Computed values

We ran HSE on CdRuNiPb [F-43m] and found that its incompressibility is 144 GPa.
We ran r²SCAN on SnGe2SeS2 [Cm] (remark: doubtful: it relaxed to a cell whose proportions differ from the given one's by over 8%) and found that its volume per atom is 23.8 A^3/atom.
We ran rMS-RPBEl on HfZrMo2Si2 [Cm] and found that its volume per atom is 16.5 A^3/atom.
We ran HSE on wurtzite BeTe [P63mc] and found that its calculated band-gap energy is 2.94 eV. Measurements on BeTe (zincblende, F-43m) find a band gap of 2.7 eV.
When CsLiTe [Pnma] is calculated with GGA-PBEsol, the static relative permittivity is 8.3.
When Zr3In [Pmmm] is calculated with optB86b-vdW, the formation energy per atom is -0.20 eV/atom.
We ran GGA-PBEsol on Ir2PdAl3 [P4/mmm] (lattice fixed to that of Ir2PdGa3) and found that its electron-phonon resistivity at 300 K is 6.7 μΩ·cm.
We ran GGA-PBEsol on Ir [R-3m] and found that its DOS within ~0.2 eV of EF is 1.060 states/eV per atom, its average band velocity magnitude at EF is 5.395 10⁵ m/s, its G_Hill is 191.8 GPa, its aggregate Young's modulus Y (VRH) is 494.1 GPa, its ΔE vs. FCC is 54.24 meV atom⁻¹ and its νH is 0.288. In experiments on Ir (Fm-3m), the shear modulus is 214 GPa and the Poisson's ratio is 0.2495 (298 K, quasi-isotropic). In experiments on Ir (fcc, Fm-3m), the Young's modulus is 528 GPa (293 K).
We ran GGA-PBEsol on ordered Ga0.6Al0.4P0.4Sb0.6 [R3m] (+0.5% (0001) biaxial strain) and found that its lowest zone-center optical phonon frequency (negative if imaginary) is 34.81 cm⁻¹.
We ran r²SCAN on RaGa2H6 [R3m] and found that its volume per atom is 17.7 A^3/atom.
When MoCu2Ni [P4/mmm] is calculated with r²SCAN (remark: doubtful: a missing or small moment may come from starting with too little spin, or none), the density ρ is 9.336 g/cm^3, the average nearest-neighbor distance ⟨dNN⟩ is 2.450 Å, the cell parameter a is 3.465 Å, the length of lattice vector c is 4.174 Å and the average distance from the Cu site to its 12 nearest neighbors is 2.625 Å.
When BeAg2I4 [I-42m] is calculated with DFT-LDA, the hole effective mass (harmonic mean over directions) is 0.562 m_0.
We ran HSE06+D3(BJ) on GeSbSe3 [R-3] and found that its formation energy per atom is -0.27 eV/atom.
When LiTlZrF6 [P312] is calculated with BEEF-vdW, the volume per atom is 18.5 A^3/atom.
We ran rMS-RPBEl on Fe3Si [Fm-3m] (-3.6% uniaxial strain along [110]) and found that its calculated band-gap energy is 0.00 eV. As measured, unstrained Fe3Si (Fm-3m) has a band gap of 0 eV (metallic, no gap).
When Ca2ScBiO6 [R-3] is calculated with optB88-vdW, the volume per atom is 13.5 A^3/atom.